RS-DDH predicts that CuSiO3 in Pmma (-0.5% biaxial strain in the (001) plane) (remark: not the ground state) has a total magnetic moment per atom of 0.20 Bohr magnetons per atom.

DFT-PBEsol gives tetragonal BaMg2AgAu in I4mm, No. 107 a volume per atom of 25.0 A^3/atom.

LDA+U predicts that CoInO4 in P21/c has a total magnetic moment per atom of 0.33 Bohr magnetons per atom.

DFT-PBEsol predicts that monoclinic Hf2W in C2/m, No. 12 has a θD^el of 244.4 K.

DFT (r2SCAN) gives orthorhombic MgHfNiPd in Cmm2, No. 35 a mean density of states in a window of roughly ±0.4 eV centred on EF of 0.550 states/eV per atom, a max. Γ phonon freq. (computed cell) of 281.8 cm⁻¹ and an E_mix (ref. MgHfPd2 and MgHfNi2, both P4/mmm) of 11.43 meV per atom.

DFT-PBEsol predicts that triclinic Lu2Sc4TaO12 in P1, No. 1 has a GH of 70.40 GPa, an E_VRH of 185.6 GPa, a max. Γ phonon freq. (computed cell) of 774.9 cm⁻¹, an E_mix (ref. Sc6TaO12 and Lu6TaO12, both R-3) of 5.520 meV per atom, a Poisson's ratio (Hill) of 0.318 and a polycrystalline P-wave velocity of 6.252 km s⁻¹.

DFT (r2SCAN) predicts that tetragonal ZrTiTa2Si2 in P4mm, No. 99 has a volume per atom of 17.4 A^3/atom.

SevenNet-l3i5 (machine-learned potential) gives rhombohedral ZnGeN2 in R-3m, No. 166 a volume per atom of 10.0 A^3/atom. Experimentally, ZnGeN2 (Pna21) has a volume of 11.40 Å³/atom (diffraction).

SevenNet-0 (machine-learned potential) gives rhombohedral Pb5Ge3Si2 in R3m, No. 160 a formation energy per atom of 0.24 eV per atom.

PBEsol on HSE06 bands + spin-orbit coupling gives tetragonal Li2MgCdSb2 in P-4m2, No. 115 an electron mobility (directional average, 300 K) of 237.8 cm2/V·s, a mobility of electrons within the basal plane at T = 300 K of 253.8 cm2/V·s, an electron mobility μe in the c direction at 300 K of 205.8 cm2/V·s, a directionally averaged hole mobility at 300 K of 189.2 cm2/V·s, a μh,ab (300 K) of 197.0 cm2/V·s and a c-axis μp at 300 K of 173.7 cm2/V·s.

r2SCAN+D3(BJ)-ATM predicts that Be2Zn2TeSe3 in Pm (remark: doubtful: it includes the strain energy of another functional's geometry) has a formation energy per atom of -0.73 eV per atom.

DFT-PBEsol predicts that rhombohedral ScBiSbInO6 in R3, No. 146 has a volume per atom of 14.2 A^3/atom.